DFT results

We ran PBE+D3(BJ) on demicheleite-(Cl) (BiSCl) (ε_biax = +1.5% in the (001) plane) and found that its computed Eg (direct) is 1.831 eV. In experiments on unstrained BiSCl (SbSI type, Pnma), the band gap is 1.89 eV.
When monoclinic HfO2 (space group P2_1/c) (ε_biax = +2.4% in the (001) plane) is calculated with HSE06@PBE, the computed Eg (direct) is 5.893 eV. Measurements on unstrained HfO2 (monoclinic, P21/c) find a smallest direct gap of 5.61 eV (powder, 300 K, diffuse reflectance).
We ran B3LYP on orthorhombic ordered Cd0.5Zn0.5O (space group Pmc2_1) (ε_[001] = +2%, uniaxial) and found that its computed Eg (direct) is 1.880 eV.
When monoclinic Cd3S3O10 (space group P2_1) is calculated with HSE06@PBE, the computed Eg (direct) is 5.022 eV.
We ran PBE0@PBE on LaYNb2O8 (space group C2) and found that its computed Eg (direct) is 6.450 eV.
We ran PW91 on tetragonal ordered In0.8Al0.2P (space group I-4) and found that its computed Eg (direct) is 0.926 eV. Experimentally, In0.8Al0.2P (P63mc) has a band gap of 1.8 eV (nanostructure, 300 K, broad cathodoluminescence peak assigned to the shell).
We ran PBEsol+SOC on rhombohedral ordered Sc0.5Al0.5N (space group R-3m) and found that its computed Eg (direct) is 2.489 eV.
When SrPbTi2O6 (space group Pmm2) is calculated with HSEsol, the computed Eg (direct) is 3.493 eV.